Task: estimate the DFT-PBEsol result for Nb2SiC [P63/mmc] (-1% biaxial strain in the (0001) plane).
Answer: volume per atom 13.5 Å^3/atom

Q: What does DFT-HSE06 give for orthorhombic Ga₂Pd₅Sr [#71] ((100) biaxial strain, ε = -2.4%)?
A: The volume per atom is 17.7 Å^3/atom.

Task: estimate the PET-OMat-S (machine-learned potential) result for tetragonal Zn₂SmGe₂ [#139] (remark: doubtful: it relaxed to a cell whose proportions differ from the given one's by over 8%).
Answer: volume per atom 19.5 Å^3/atom

Q: What does PET-OMat-S (machine-learned potential) give for tetragonal PdAuMn [#107] (remark: not the ground state)?
A: The volume per atom is 16.0 Å^3/atom.

Task: estimate the BEEF-vdW result for tetragonal V₂SrCaO₆ [#121] (at 4 GPa).
Answer: volume per atom 11.1 Å^3/atom

Task: estimate the OFR2 result for cubic Cd₆W [#225].
Answer: volume per atom 21.0 Å^3/atom

Q: What does PET-MAD-S 1.6 (machine-learned potential) give for rock-salt tantalum(IV) carbide [#225]?
A: The volume per atom is 11.1 Å^3/atom.
As measured, it has a volume of 11.04 Å³/atom (diffraction).

Q: What does DFT (LDA) give for trigonal ReF₆ (rhenium(VI) fluoride) [#162]?
A: The volume per atom is 11.4 Å^3/atom.

Task: estimate the DFT-PBEsol result for tetragonal ZnHg₂Mg₂Se₅ [#119].
Answer: volume per atom 26.5 Å^3/atom

Task: estimate the PET-OMat-S (machine-learned potential) result for tetragonal Cu₃Zn₄ [#139].
Answer: volume per atom 13.3 Å^3/atom

Task: estimate the PET-OMat-S (machine-learned potential) result for orthorhombic MnCa₂O₃ [#71].
Answer: volume per atom 13.2 Å^3/atom

Q: What does DFT-PBEsol give for orthorhombic GaAl₂Zn₃Rh₆ [#65]?
A: The volume per atom is 13.1 Å^3/atom.

Q: What does BEEF-vdW give for beta-oxygen (O)?
A: The volume per atom is 18.5 Å^3/atom.

Q: What does PET-MAD-S 1.6+D3(BJ) (machine-learned potential) give for cubic Kr (krypton) [#229] (at 3 GPa)?
A: The volume per atom is 33.7 Å^3/atom.

Q: What does DFT-r2SCAN give for MgCo2B2 [I4/mmm]?
A: The volume per atom is 9.6 Å^3/atom.

Task: estimate the DFT-PBEsol result for monoclinic niobium(IV) telluride.
Answer: volume per atom 25.3 Å^3/atom
Measurements on it find a volume of 26.20 Å³/atom (diffraction).